Calculated properties

Calculations on Cr3Te (space group Fm-3m) with WC (remark: doubtful) yield a density of states within about 0.2 eV of the Fermi level of 1.022 states/eV per atom, a mean Fermi velocity of 2.271 10⁵ m/s and a largest spin moment on one atom of 1.997 μB. With LDA, we obtain for rock salt InTe (110) (4.4 Å thin film) (remark: doubtful: it includes the strain energy of another functional's geometry) a surface energy of 0.4 J/m². With MACE-MPA-0 (machine-learned potential), we obtain for neutral Nb_{Y} (site 2 of 2) in yttrium tantalum niobium oxide Y₂TaNbO₈ (space group P2) (24-atom supercell, referenced to the pure elements) a formation energy of 4.8 eV. Calculations on neutral Hfᵢ in Hf₂SSe₂Te (space group P3m1) (+1.2% biaxial strain in the (0001) plane of the ordered structure, 24-atom supercell, referenced to the pure elements) with PBE+D3(BJ) yield a formation energy of -1.1 eV. Calculations on a (0001)-oriented surface of Ni₃Sn intermetallic (space group P6₃/mmc) (4.2 Å thin film) with PBE yield a calculated band gap of 0.0 eV. In the lab, bulk Ni3Sn (P63/mmc) shows a band gap of 0 eV (metallic, no gap). Calculations on BaSrHfTiO6 (space group I-4) with LDA+U (remark: doubtful: it includes the strain energy of another functional's geometry) yield an energy of mixing from BaSrHf2O6 and BaSrTi2O6 in the I-42m structure of 4.78 meV/atom. Calculations on a (110)-oriented surface of Co₃Ni intermetallic (space group P4/mmm) (3.4 Å thin film) with PBEsol yield a mean distance to the nearest neighbour of 2.335 Å, a distance between the film's outermost nuclei of 1.625 Å and a shortest distance between two atoms of 2.318 Å. Calculations on Mg substituting for Bi (site 2 of 2) in a sheet of Bi2InSbS2Te4 (1 in 4) with r2SCAN (remark: doubtful) yield a net spin moment of the cell of 1 μB. Calculations on W₂MoS₅Se (space group Cm) with r2SCAN+D3(BJ) (remark: doubtful) yield a mean electron effective mass of 0.63 electron masses. With r2SCAN, we obtain for neutral V_{O} in rutile OsO₂ (24 atoms per supercell) a density of states within about 0.4 eV of the Fermi level of 0.571 states/eV per atom. With PBE, we obtain for neutral V_{Ga} in indium gallium aluminum oxide In₂GaAlO₆ (space group R3) (40 atoms per supercell) a mean outward shift of the defect site's first shell of neighbours of 0.187 Å and a largest shift of a host atom of 0.310 Å. With PET-MAD-S 1.6 (machine-learned potential), we obtain for a (001)-oriented surface of bismuth sulfide BiS₂ (space group C2/m) (13.2 Å thin film) a surface energy of 0.2 J/m². Calculations on neutral Pᵢ in Ga₂AlN₂P (space group Cm) (24-atom supercell, referenced to the pure elements) with LDA (remark: doubtful: it includes the strain energy of another functional's geometry) yield a formation energy of 3.2 eV. With PBEsol, we obtain for the molybdenum zirconium titanium nitride Mo₂ZrTi₂N₅ (space group C2/m) a density of states within about 0.4 eV of the Fermi level of 0.432 states/eV per atom. Calculations on a (001)-oriented surface of calcium tungsten oxide CaWO₄ (space group I4₁/a) (8.6 Å thin film) with HSE06@PBE yield a calculated smallest direct gap of 5.798 eV. Calculations on Si substituting for Sb (site 2 of 5) in InAl4Sb5 (space group Cm) (1 in 15) with r2SCAN (remark: doubtful) yield a substitution energy of 1.3 eV.